diamond-cubic Ge (Fd-3m); PET-OMAD-S (machine-learned potential); B0: 64 GPa [experiment: bulk modulus 75 GPa (diamond, single crystal, adiabatic)]
monoclinic HfTaNbN3 (P21/m, #11); PET-OMat-S (machine-learned potential); B0: 275 GPa
tetragonal CaBGeP (P4/nmm, #129); MACE-MPA-0 (machine-learned potential); B0: 56 GPa
monoclinic ordered Li2Ge0.5Si0.5Te3 (Cm, #8); PET-OMat-S (machine-learned potential); B0: 22 GPa
cubic perovskite potassium magnesium fluoride; r²SCAN; B0: 81 GPa [experiment: bulk modulus 71.2 GPa (cubic perovskite, high-pressure synchrotron powder x-ray diffraction)]
rhombohedral AuInO2 (R-3m, #166), on the lattice of AgInO2; MACE-MPA-0 (machine-learned potential); B0: 106 GPa
ScAlO3 (Pm-3m); GGA-PBE; B0: 201 GPa [experiment: ScAlO3 (Pnma): bulk modulus 218 GPa (isothermal equation of state from diffraction to 5.2 GPa)]
Pb2SnTiO6 (P4/mmm); MACE-MPA-0 (machine-learned potential); B0: 161 GPa
monoclinic V5P4Br4 (Cm, #8); MACE-MPA-0 (machine-learned potential); B0: 27 GPa
orthorhombic ordered LiSrP0.5As0.5 (Pmm2, #25); GGA-PBE; B0: 40 GPa
rhombohedral Cr3VSi4 (R3, #146); MACE-MPA-0 (machine-learned potential); B0: 174 GPa
Ti3TaAl8 (Imm2); PET-OMat-S (machine-learned potential); B0: 111 GPa